DFT results

In$_{3}$GaSbPAs$_{2}$ [Cm, no. 8] / DFT-r2SCAN (remark: without LO-TO splitting) / highest-frequency Γ mode without LO–TO splitting: 311 cm⁻¹
Fe$_{2}$AlSi [P4/mmm, no. 123] / DFT-PBEsol / DOS within ~0.2 eV of E$_{F}$: 0.893 states/eV per atom / mean Fermi speed: 2.760 10⁵ m/s / Voigt–Reuss–Hill shear modulus: 136.4 GPa / Hill-averaged Young's modulus: 341.1 GPa / C$_{11}$: 379.0 GPa / C$_{12}$: 158.7 GPa
AlBAs$_{2}$ [R3m, no. 160], (0001)-plane biaxial strain: -1% / DFT-PBEsol / out-of-plane strain normal to (0001): 0.391 %
CsRbSr$_{2}$P$_{2}$ [P4mm, no. 99] / LC-ωPBE / theoretical band gap: 6.27 eV
NbAuLi [Cmme, no. 67], under an applied pressure of 12 GPa / DFT-r2SCAN / cell length a: 3.953 Å / b: 3.949 Å / lattice constant c: 11.15 Å / mass per unit volume: 11.32 g/cm^3 / mean nearest-neighbour (NN) spacing: 2.604 Å / shortest bond length from Nb to its first coordination sphere: 2.794 Å
K$_{2}$AuBr$_{3}$Cl [Amm2, no. 38] / DFT-PBEsol (remark: doubtful: a missing or small moment may come from starting with too little spin, or none) / DOS within ~0.4 eV of E$_{F}$: 0.294 states/eV per atom
MgTiIrPt [I$\bar{4}$m2, no. 119] / RPA@r2SCAN / formation enthalpy: -0.82 eV per atom
HfTiS$_{4}$ [C2/c, no. 15] / TPSS (remark: doubtful: it includes the strain energy of another functional's geometry) / formation enthalpy: -1.46 eV per atom
SiGe [Amm2, no. 38], under +1.5% shear between [100] and [001] / DFT-r2SCAN (remark: without LO-TO splitting) / highest-frequency Γ mode without LO–TO splitting: 480 cm⁻¹; vs observed: Si0.5Ge0.5 (diamond-type random alloy, Fd-3m): highest zone-centre phonon = 490 cm⁻¹ (film, 300 K, Raman scattering)
HfTiZnGa [I$\bar{4}$m2, no. 119] / DFT-PBEsol / direction-averaged ρλ: 12.72 10⁻¹⁶ Ω m² / ρλ perpendicular to the c-axis: 10.02 10⁻¹⁶ Ω m² / (ρλ)_c: 27.63 10⁻¹⁶ Ω m² / isotropic Poisson ratio (VRH): 0.307 / aggregate compressional wave velocity V$_{P}$: 4.631 km s⁻¹ / transverse acoustic velocity v$_{T}$ in polycrystalline form: 2.443 km s⁻¹
Gd3ScO [Pm-3m], -1.2% biaxial strain in the (001) plane / PBEsol+SOC (remark: not the ground state) / net magnetization: 4.28 Bohr magnetons per atom
In$_{5}$P$_{4}$Sb [I$\bar{4}$m2, no. 119] / LC-ωPBE / theoretical band gap: 5.47 eV
RuIn3 [P42/mnm], +0.8% uniaxial strain along [110] / DFT-r2SCAN (remark: without LO-TO splitting) / highest-frequency Γ mode without LO–TO splitting: 245 cm⁻¹
Zr4AgZn3 [P4/mmm] / DFT-PBEsol / DOS within ~0.2 eV of E$_{F}$: 0.556 states/eV per atom / Voigt–Reuss–Hill shear modulus: 36.56 GPa / Hill-averaged Young's modulus: 99.42 GPa / C$_{11}$: 140.8 GPa / C$_{12}$: 101.4 GPa / C$_{13}$: 110.5 GPa
Ga2AsSb [Pmn21] / DFT-PBEsol / theoretical band gap: 0.00 eV; vs observed: GaAs0.5Sb0.5 (alloy, F-43m): band gap = 0.81 eV
Li$_{3}$InAl$_{2}$S$_{6}$ [I$\bar{4}$, no. 82] / MVS / electron band mass: 0.53 mₑ